First-principles data

We ran DFT (PBEsol) on a rhombohedral ordered Mg0.2Zn0.8S0.8Te0.2(11-20) slab [R3m, #160] (3.9 Å film) and found that its electron affinity is 3.12 eV.
We ran DFT (PBEsol) on the (001) facet of monoclinic RbBeI3 (rubidium beryllium iodide) [C2/m, #12] (18.0 Å film) and found that its electron affinity is 1.71 eV.
We ran r2SCAN+SOC on the (100) surface of Cs2ZnSnTe4 [I-42m] (4.5 Å film) and found that its electron affinity is 3.41 eV.
When a monoclinic YbH2O2Cl(010) slab [P21/m, #11] (5.3 Å film) is calculated with hybrid DFT (HSE06) (remark: doubtful; 4f levels left out), the electron affinity is 2.48 eV.
When the (10-10) surface of wurtzite CdSe [P63mc] (3.7 Å film) is calculated with vdW-DF2, the electron affinity is 4.03 eV. In the lab, CdSe (P63mc) shows an electron affinity of 4.95 eV (approximate value).
When a rhombohedral BaCeO3(11-20) slab (9.4 Å film) is calculated with hybrid DFT (HSE06), the electron affinity is 1.90 eV.
When the (100) surface of Ga2BN3 [Imm2] (7.4 Å film) is calculated with DFT (r2SCAN), the electron affinity is 3.47 eV.
When a cubic Ca2NF(001) slab [Fd-3m, #227] (9.9 Å film) is calculated with PBEsol+D3(BJ), the electron affinity is 0.50 eV.
When a sheet of BiSb3Se4Te2 [Cm] (3 layers) is calculated with DFT-LDA (remark: doubtful), the electron affinity is 4.97 eV.
We ran WC on the (010) surface of NaO2Br [P21/c] (17.0 Å film) and found that its electron affinity is 2.22 eV.
We ran hybrid DFT (HSE06) on the (010) facet of monoclinic MgCd5Te6 (magnesium cadmium telluride) [Cm, #8] (6.9 Å film) and found that its electron affinity is 3.45 eV.
We ran BLYP on the (010) surface of MgZn4O5 [Immm] (6.4 Å film) and found that its electron affinity is 3.56 eV. Measurements on Zn0.8Mg0.2O (P63mc) find an electron affinity of 3.7 eV (film, UPS and UV-vis Tauc gap).
We ran DFT (r2SCAN) on a trigonal B4P3As(11-20) slab [P3m1, #156] (6.5 Å film) and found that its electron affinity is 4.27 eV.
We ran MS0 on the (001) facet of orthorhombic LiCaAs (lithium calcium arsenide) [Pnma, #62] (7.8 Å film) and found that its electron affinity is 1.67 eV.
We ran HISS on the (100) surface of ZnTa2O6 [Imm2] (8.4 Å film) and found that its electron affinity is 2.95 eV.
When the (101) facet of tetragonal NaReO4 (sodium rhenium oxide) [I41/a, #88] (9.8 Å film) is calculated with HSE06@PBE, the electron affinity is 2.82 eV.
When the (100) facet of orthorhombic Ga2AlSb3 (gallium aluminum antimonide) [Cmc21, #36] (19.4 Å film) is calculated with r2SCAN+D3(BJ)-ATM, the electron affinity is 3.77 eV.
When the (110) surface of CdSiP2 [I-42d] (6.0 Å film) is calculated with r2SCAN+D4, the electron affinity is 4.67 eV.
We ran DFT (r2SCAN) on the (010) facet of triclinic Ba2Se3 (barium selenide) [P-1, #2] (4.9 Å film) and found that its electron affinity is 1.96 eV.
We ran HSE12 on an orthorhombic FeSeO4(100) slab [Pmn21, #31] (11.9 Å film) (remark: not the ground state; doubtful: the cell isn't fully relaxed) and found that its electron affinity is 3.84 eV.
When a monoclinic Ge2Si(100) slab [C2, #5] (8.3 Å film, hydrogen-capped) is calculated with hybrid DFT (HSE06), the electron affinity is 3.15 eV.
When the (001) facet of orthorhombic Cs2PdH2 (cesium palladium hydride) [Pnnm, #58] (8.1 Å film) is calculated with r2SCAN+SOC, the electron affinity is 1.09 eV.
When the point defect S_Se in a sheet of GaSe (gallium selenide) (1 in 18) is calculated with WC, the electron affinity is 3.69 eV.
We ran DFT-LDA on a 2D sheet of orthorhombic ordered GeS0.5Se0.5 [Pmc21, #26] (1 layer) (remark: doubtful) and found that its electron affinity is 3.58 eV.